Mo7Co [Cmmm, #65] by PBEsol → density 10.24 g/cm³, mean distance to the nearest neighbour 2.656 Å, lattice constant a 6.203 Å, lattice constant b 8.730 Å, lattice constant c 4.374 Å, mean distance from the Mo site to its 8 nearest neighbours 2.679 Å
Cs2GeCl3I3 [R3m, #160] by PBE → volume 39.8 Å³ per atom
Ga2PAs [P3m1, #156], +1.5% biaxial strain parallel to (0001) by GLLB-SC → mean electron effective mass 0.13 electron masses
SiO2 [Pccn], +2% biaxial strain in the (100) plane by PET-OMAD-S+D3(BJ) (machine-learned potential) → volume 13.9 Å³ per atom [experimental value: unstrained SiO2 (P3221): volume 12.54 Å³/atom (diffraction)]
BaCaSb4O12 [P-31m, #162] by PBE → theoretical band gap 2.99 eV
TaNbCN [P3m1], -1.2% biaxial strain in the (11-20) plane by PBEsol → strain normal to the (11-20) plane 2.025 %
In5AlP6 [Cm] by r2SCAN → mean distance from the P site to its 4 nearest neighbours 2.525 Å
SnSi3C4 [P3m1, #156], biaxially strained by +2.25% in the (0001) plane, cell otherwise fixed by PBE → static dielectric constant 11.7
Sn3Ge3Si4 [Imm2, #44] by LDA → shear modulus (Hill average) 44.16 GPa, Young's modulus (Hill average) 109.3 GPa, Poisson's ratio (Hill average) 0.238, Vickers hardness (empirical estimate) 6.668 GPa, longitudinal speed of sound in a polycrystal 5.184 km/s, transverse speed of sound in a polycrystal 3.039 km/s
CoNi3Al4 [R-3m], +1.5% biaxial strain in the (0001) plane by PBE → volume 12.3 Å³ per atom
LiBGeO4 [I-4, #82] by r²SCAN+D3(BJ) → volume 9.9 Å³ per atom [experimental value: volume 9.99 Å³/atom (diffraction)]
Ga3AlN4 [Pm, #6], Pm chemical order, 38% hetero-pairs by SevenNet-0 (machine-learned potential) → formation energy -0.75 eV per atom
Pb2ZrTaO6 [P4/mmm, #123], constrained to the Ba2ZrTaO6 lattice by PBEsol → density of states within about 0.2 eV of the Fermi level 0.445 states/eV per atom
ScAl3O6 [R3, #146] by BLYP → volume 9.7 Å³ per atom
Cu3Co [Pmm2, #25] by PBEsol → density of states within about 0.2 eV of the Fermi level 0.835 states/eV per atom, mean Fermi velocity 2.911 10⁵ m/s, spin polarisation near the Fermi level -54.77 %, largest spin moment on one atom 1.422 μB, Drude plasma energy (mean over directions) 6.024 eV, resistivity times mean free path, ρλ (mean over directions) 7.425 10⁻¹⁶ Ω m²
YCl3, sheet, under an in-plane biaxial strain of +1.5% by r2SCAN → electron affinity 3.10 eV
Pb2SSe [Amm2, #38] by rSCAN (remark: doubtful) → mean electron effective mass 0.17 electron masses
Ti2AgCu [P4mm, #99], +1.5% biaxial strain parallel to (001) by r2SCAN → density of states at the Fermi level 0.552 states/eV per atom, mean Fermi velocity 3.788 10⁵ m/s, energy relative to the unstrained cell 3.313 meV/atom, mean in-plane stress, positive in tension 2.259 GPa
InGaNAs [R3m] by vdW-DF → bulk modulus 55 GPa
Sn4Ge3Si5 [Cm], +3% biaxial strain in the (100) plane, other dimensions held by GFN1-xTB (tight binding) → energy relative to the unstrained cell 20.92 meV/atom, mean in-plane stress, positive in tension 3.815 GPa
IrCu2 [P-3m1, #164], -1.5% biaxial strain parallel to (0001) by PBE (remark: doubtful) → mean Fermi velocity 4.640 10⁵ m/s
Cu2ZnSnS4 [I-42m] by optB88-vdW (remark: doubtful: it includes the strain energy of another functional's geometry) → formation energy -0.57 eV per atom [experimental value: Cu2ZnSnS4 (I-4): formation enthalpy -467.6 kJ/mol]
ScInGa2O6 [R3] by PBE → elastic constant C13 110.5 GPa, elastic constant C33 256.8 GPa, elastic constant C44 65.29 GPa, Poisson's ratio (Hill average) 0.317, longitudinal speed of sound in a polycrystal 6.885 km/s, transverse speed of sound in a polycrystal 3.564 km/s
beta-GaN, +2% biaxial strain parallel to (110) by rev-vdW-DF2 → theoretical band gap 1.10 eV [experimental value: unstrained GaN (cubic, F-43m): band gap 3.3 eV]
NiAs [P6_3/mmc, #194], constrained to the MnAs lattice by SCAN → density of states within about 0.2 eV of the Fermi level 0.569 states/eV per atom, mean Fermi velocity 5.730 10⁵ m/s, largest spin moment on one atom 0.027 μB
WTaSe2Te2 [P-6m2, #187] by r2SCAN → density of states within about 0.2 eV of the Fermi level 0.498 states/eV per atom
InGaO3 [R-3, #148], +3.6% biaxial strain parallel to (0001) by PBE → lattice constant a 5.496 Å, lattice constant c 13.91 Å, density 6.365 g/cm³, mean distance to the nearest neighbour 2.054 Å, shortest distance from In to its first shell of neighbours 2.171 Å, longest distance from In to its first shell of neighbours 2.326 Å
B2 MgAg, constrained to the MgMn lattice by PBEsol → density of states within about 0.4 eV of the Fermi level 0.267 states/eV per atom
MgZn3O4 [P1, #1], Cm chemical order, 42% hetero-pairs by RPBE (remark: doubtful: it includes the strain energy of another functional's geometry) → energy relative to the Pm order 0.081 meV/atom
rock-salt GeS [Fm-3m, #225] by r2SCAN → volume 19.6 Å³ per atom [experimental value: GeS (Pnma): volume 20.48 Å³/atom (diffraction)]
Ba2In2O5 [Pmm2, #25] by PBEsol → formation energy -2.05 eV per atom
Cu4Mn4PAs3 [Amm2, #38], +2% biaxial strain parallel to (001) by PBEsol (remark: not the ground state; doubtful) → lattice constant a 3.558 Å, lattice constant b 7.204 Å, lattice constant c 12.50 Å, shortest distance from As to its first shell of neighbours 2.366 Å, longest distance from As to its first shell of neighbours 2.742 Å, strain normal to the (001) plane -1.499 %